* S4VW (P-6m2), Vac_S^0 (next to 3 W), 24-atom cell, μi = μi(pure element): PBE+D3(BJ) defect formation enthalpy ΔHf 3.49 eV
* AlCV2 MAX phase: r²SCAN density of states within about 0.2 eV of the Fermi energy 0.564 states/eV per atom
* Hf3ZrO8 (Pmm2), In substituting for Hf (site 2 of 2), 1 in 6: GGA-PBEsol (remark: doubtful: the moment doesn't fit the electron count, so bands are partly filled on this k-mesh) net spin magnetization integrated over the cell 0.845 μ_B, maximum local spin moment 0.114 μ_B
* Si2GeC (Cm): PET-MAD-S 1.6 (machine-learned potential) ΔHf 0.29 eV/atom
* Cs4HfI12Zr (R-3m), V_Cs^0 (site 1 of 2), 36 atoms per supercell: GGA-PBEsol (remark: doubtful: the moment doesn't fit the electron count, so bands are partly filled on this k-mesh) computed largest energy gap near the Fermi level 1.586 eV, computed gap between the highest occupied and lowest unoccupied levels 0.000 eV
* ordered In0.5Ga0.5Te (P4/mmm), Ga_Te^0 (next to 4 Ga and 2 In), 32 atoms per supercell: r²SCAN mean radial displacement of the defect's first coordination shell (positive outward) -0.240 angstrom, max. displacement of host atoms 0.499 angstrom
* beta-N4Si3, Al_Si, 1/12 substitution: GGA-PBE (remark: doubtful: it includes the strain energy of another functional's geometry) substitution energy 1.12 eV
* NbS4Sn (P2/m): PET-MAD-S 1.6 (machine-learned potential) (remark: doubtful: it includes the strain energy of another functional's geometry) ΔHf -0.80 eV/atom
* GaHf(11-20) surface (P-6m2), film thickness 7.8 Å: GGA-PBEsol work function φ 3.31 eV
* NaSnP (P63mc), (11-20) surface, 7.7 Å film: HSE06@PBE computed minimum direct energy gap 1.651 eV
* Ga2In2SSe3 (P3m1): r²SCAN+D3(BJ) (remark: doubtful: it includes the strain energy of another functional's geometry) ΔHf -0.67 eV/atom
* ordered Sn0.2Si0.8C (P3m1), Ga_Si (site 4 of 4), 1/16 substitution: r²SCAN substitution energy 1.73 eV
* Bi2Se3(100) surface (Pnma), film thickness 11.7 Å: WC electron affinity 4.36 eV
* CdHgS3Zn(11-20) surface (P3m1), film thickness 6.0 Å: GGA-PBE (remark: doubtful: it includes the strain energy of another functional's geometry) surface energy per unit area 0.29 J/m²
* Se2SnZn (R3m): r²SCAN+D3(BJ) (remark: without LO-TO splitting) highest-frequency Γ mode without LO–TO splitting 249 cm^-1
* PbSe, thin (001)-oriented layer, thickness ≈ 9 Å: WC ionization potential (IP) 4.54 eV
* C, N substituting for C in a sheet, 1 in 32: RPBE (remark: doubtful: the moment doesn't fit the electron count, so bands are partly filled on this k-mesh) computed gap between the highest occupied and lowest unoccupied levels 0.000 eV
* La5O14Ta2Y (C2/m): r²SCAN (remark: doubtful: the cell and its end members may not have kept one structure) enthalpy of mixing ΔH_mix from the Cmcm end members La3TaO7 and Y3TaO7 23.60 meV/atom
* AlIn2N3(010) surface (Imm2), film thickness 10.2 Å: HSE06@PBE ionization potential (IP) 5.88 eV
* stishovite (O2Si), (110) slab, film thickness 5.9 Å: PBE+D3 (remark: doubtful: it includes the strain energy of another functional's geometry) surface energy per unit area 1.36 J/m²; vs experiment: O2Si (amorphous, fused silica): mean surface energy 0.3 J/m² (approximate, solid-vapour)
* AlAs6Ga4In (Cm): GGA-PBEsol compression modulus 67 GPa
* Si4VW(010) surface (Cmmm), film thickness 11.7 Å: LDA (VWN) computed electronic band gap 0.00 eV
* AlLi (I41/amd), ε_biaxial = -0.75%, strain plane (001): GGA-PBEsol (remark: doubtful: the k-mesh, or the interpolation on it, may be too coarse) density of states within about 0.4 eV of the Fermi energy 0.169 states/eV per atom
* Br2Pb (P3m1): LDA computed largest energy gap near the Fermi level 2.350 eV, computed gap between the highest occupied and lowest unoccupied levels 2.350 eV; vs experiment: Br2Pb (Pnma): band gap 4.1 eV (8 K, two-photon excitation spectroscopy)